| formula | space group | system | experiment | functional | calculated band-gap energy [eV] |
|---|---|---|---|---|---|
| Ag₂Br₃Li | Cmmm | (010) surface plane, 8.4 Å thick | - | HSE06 | 2.29 |
| GaPSe₄ | I4̄ | (100) surface plane, 6.0 Å thick | - | HSE06@PBE | 2.48 |
| O₄PtRh | Cmmm | (010) surface plane, 9.6 Å thick | - | PBEsol | 0.00 |
| I₂Te₂Th | C2/m | two-dimensional structure, 3-layer stack | - | r2SCAN+D3(BJ) | 1.25 |
| w-InN | - | (112̄0) surface plane, 7.0 Å thick | bulk InN (P63mc): band gap 0.7 eV (photoluminescence) | HSE06 | 1.31 |
| AlN₃ScY | P3m1 | (112̄0) surface plane, 6.4 Å thick | - | PBEsol | 1.35 |
| Cu₂MgO₄Ti | C2/m | (010) surface plane, 7.6 Å thick | - | PBE | 0.54 |
| C₃NbTa₂ | P6̄2m | (101̄1) surface plane, 5.0 Å thick | - | r2SCAN | 0.00 |
| ordered Sn₀.₁₂₅Si₀.₃₇₅Ge₀.₅ | Fmm2 | - | - | PBE | 0.00 |
| Ga₂InN₆Sc₃ | P2/m | - | - | PBE0 | 3.16 |
| chalcopyrite As₂CdSi | I4̄2d | - | band gap 1.6 eV (chalcopyrite, 298 K) | B3LYP | 1.61 |
| TaTe₄W | Cm | - | - | r2SCAN | 0.00 |